Simulation summary

With LDA, we obtain for a nanosheet of 1T-GeI2 (3 layers) a VBM depth below vacuum of 6.18 eV.
Calculations on a (10-10)-oriented 4H-Ge surface (3.5 Å film, hydrogen-capped) with HSE06 yield a VBM depth below vacuum of 5.23 eV.
Calculations on a (11-20)-oriented CdHgSTe surface (space group No. 160) (4.4 Å film) with PBEsol yield a VBM depth below vacuum of 5.45 eV.
Experiment gives Cu2SnS3 (Cc) an ionisation energy of 5.18 eV (powder, photoemission yield spectroscopy). Calculations on a (010) slab of mohite (Cu2SnS3) (17.5 Å film) with r2SCAN yield a VBM depth below vacuum of 5.01 eV.
Calculations on Va_Se⁰ (site 2 of 4) in a sheet of BiSb3Se4Te2 (20-atom cell) with rev-vdW-DF2 yield a VBM depth below vacuum of 5.10 eV.
Calculations on a nanosheet of Sb2Se2Te (space group No. 160) (2 layers) with PBE+D3(BJ) (remark: doubtful) yield a VBM depth below vacuum of 4.57 eV.
Calculations on a (11-20)-oriented KCaCO3F surface (space group No. 187) (10.3 Å film) with PBE yield a VBM depth below vacuum of 5.69 eV.
Experimentally, SiO2 (amorphous) has an ionisation energy of 9.4 eV. With PBE, we obtain for the (110) surface of SiO2 (space group I-4) (12.5 Å film) a VBM depth below vacuum of 8.09 eV.
When PbTe (Fm-3m) is measured, the ionisation energy is 5 eV (sum of gap and electron affinity). With PBEsol, we obtain for a (001)-oriented rocksalt PbTe surface (space group No. 225) (19.3 Å film) a VBM depth below vacuum of 4.61 eV.
Experiment gives CdS (P63mc) an ionisation energy of 7.21 eV. Calculations on the (10-10) surface of wurtzite CdS (space group P63mc) (10.7 Å film) with PBE yield a VBM depth below vacuum of 5.89 eV.
With PBE+D3(BJ), we obtain for a nanosheet of BiSb3Te6 (space group No. 6) (2 layers) a VBM depth below vacuum of 4.74 eV.
Calculations on a sheet of WSTe (space group R3m) (1 layer) with PBE (remark: doubtful) yield a VBM depth below vacuum of 4.34 eV.
With HSE06@PBE, we obtain for a (100)-oriented HfZrO4 surface (space group No. 59) (3.6 Å film) a VBM depth below vacuum of 7.28 eV.
Experiment gives CuInSe2 (I-42d) an ionisation energy of 5.65 eV (single crystal, (011) face, photoelectron spectroscopy). With MS2, we obtain for a (110)-oriented α-CuInSe2 surface (6.1 Å film) a VBM depth below vacuum of 5.20 eV.
With PBE+D3(BJ), we obtain for a sheet of Bi2SSeTe (space group R3m) (2 layers) (remark: doubtful) a VBM depth below vacuum of 4.91 eV.
Calculations on a sheet of WMoO4 (space group Cm) (2 layers) with PBE+D3(BJ) yield a VBM depth below vacuum of 6.38 eV.
Calculations on a (010)-oriented NaLiY2Se4 surface (space group No. 12) (8.1 Å film) with PBEsol yield a VBM depth below vacuum of 4.99 eV.
With PBE0@PBE, we obtain for a (100)-oriented Ga3As2P surface (space group No. 119) (10.0 Å film) a VBM depth below vacuum of 5.76 eV.
When the (110) surface of CdTe (F-43m) is measured, the ionisation energy is 5.78 eV ((110) face). With HSE06@PBE, we obtain for the (110) surface of zinc-blende CdTe (space group F-43m) (9.2 Å film) a VBM depth below vacuum of 5.68 eV.
With PBEsol, we obtain for Se_S⁰ (site 3 of 4) in a sheet of Sn3S4Se2 (27-atom cell) (remark: doubtful) a VBM depth below vacuum of 6.08 eV.
Calculations on the (11-20) surface of InGaAs2 (space group P3m1) (4.2 Å film) with PBE yield a VBM depth below vacuum of 5.40 eV.
Calculations on Va_Sn⁰ in a sheet of SnSe2 (under +1.5% of biaxial strain in its plane, 36-atom cell) with HSE06 yield a VBM depth below vacuum of 6.20 eV.
Calculations on a sheet of WMoS4 (space group Cm) (1 layer) with PBE0@PBE yield a VBM depth below vacuum of 6.38 eV.
Calculations on the (110) surface of half-Heusler TiPtGe (space group F-43m) (10.5 Å film) with PW91 yield a VBM depth below vacuum of 4.30 eV.
With PBEsol+D3, we obtain for the (010) surface of MgCd2ZnS4 (space group Cm) (4.0 Å film) a VBM depth below vacuum of 6.40 eV.
Experiment gives GeSe (orthorhombic layered, Pnma) an ionisation energy of 5.48 eV (XPS). Calculations on a sheet of alpha-GeSe (space group Pnma) (1 layer) with HSE03 yield a VBM depth below vacuum of 4.71 eV.
With HSE06@PBE, we obtain for a (010)-oriented Li3Ga2AlO6 surface (space group No. 12) (8.6 Å film) a VBM depth below vacuum of 7.09 eV.
With PBEsol, we obtain for a (11-20)-oriented AgGaSeTe surface (space group No. 156) (9.6 Å film) a VBM depth below vacuum of 5.27 eV.
Calculations on the (100) surface of LaZnSbO (space group P4/nmm) (8.4 Å film) with PBEsol yield a VBM depth below vacuum of 3.00 eV.
Calculations on a (100)-oriented MgCd4Se2Te3 surface (space group No. 119) (9.0 Å film) with r2SCAN yield a VBM depth below vacuum of 5.61 eV.
Calculations on a (11-20)-oriented Rb2PtC2 surface (space group No. 164) (11.0 Å film) with r2SCAN yield a VBM depth below vacuum of 1.93 eV.
Experimentally, MgO (Fm-3m) has an ionisation energy of 6.7 eV (MIES). Calculations on the (10-10) surface of h-MgO (space group P63/mmc) (18.3 Å film) with HSE06 yield a VBM depth below vacuum of 6.39 eV.